Computed values

* NaTaF6 (sodium hexafluorotantalate) (space group #132): r2SCAN meta-GGA bulk elastic modulus 31 GPa; vs experiment: NaTaF6 (Fm-3m): bulk modulus = 14.47 GPa (high-pressure powder diffraction)
* LaHg2Zn (space group #225): PET-MAD-S 1.6 (machine-learned potential) bulk elastic modulus 68 GPa
* ZrHfGa4 (space group #191): PET-OMat-S (machine-learned potential) bulk elastic modulus 105 GPa
* Ta6FeP2 (space group #189): MACE-MPA-0 (machine-learned potential) bulk elastic modulus 235 GPa
* WMo8 (space group I4/mmm): DFT (PBEsol) bulk elastic modulus 285 GPa
* ZrAgF6 (space group #225): SevenNet-l3i5 (machine-learned potential) bulk elastic modulus 77 GPa
* Ca2MgAg4Ga3 (space group #115): r2SCAN meta-GGA bulk elastic modulus 57 GPa
* MnGe4Se5 (space group #79): DFT (PBEsol) (remark: not the ground state) bulk elastic modulus 56 GPa
* AgZnInSe3 (space group #8): SOGGA bulk elastic modulus 59 GPa
* Co8InGeAl6 (space group #69): MACE-MPA-0 (machine-learned potential) bulk elastic modulus 180 GPa
* Cu3GaTe4 (space group #121), on the lattice of Ag3GaTe4: DFT (PBEsol) bulk elastic modulus 25 GPa
* SnSiNi6Ge4 (space group #191): MACE-MPA-0 (machine-learned potential) bulk elastic modulus 135 GPa
* Y8Au (space group #189): SevenNet-l3i5 (machine-learned potential) bulk elastic modulus 44 GPa
* Cu2TeS (space group Cmc21): DFT (PBEsol) bulk elastic modulus 59 GPa
* HfV3 (space group #129): SevenNet-l3i5 (machine-learned potential) bulk elastic modulus 146 GPa
* Cu2HgSnS2Se2 (space group #5): PET-OMAD-S (machine-learned potential) bulk elastic modulus 65 GPa
* In3Ag2Co2Sb3 (space group #156), on the lattice of In3Cu2Co2Sb3: PET-OMat-S (machine-learned potential) bulk elastic modulus 107 GPa
* Cs2CeI6 (space group #164): PET-OMat-S (machine-learned potential) bulk elastic modulus 7 GPa
* NaCuHgSiS4 (space group #82): PET-OMat-S+D3(BJ) (machine-learned potential) bulk elastic modulus 58 GPa
* Co3AlCu3 (space group #44): PET-OMat-S (machine-learned potential) bulk elastic modulus 154 GPa
* Al2PSb (space group P3m1), on the lattice of Ga2PSb: DFT (PBEsol) bulk elastic modulus 70 GPa
* Na2BrI (space group P4/mmm): r2SCAN meta-GGA bulk elastic modulus 19 GPa
* ZnSnBr6 (space group R-3): r2SCAN meta-GGA bulk elastic modulus 27 GPa
* TeSe (space group #1): PET-OMAD-S (machine-learned potential) bulk elastic modulus 31 GPa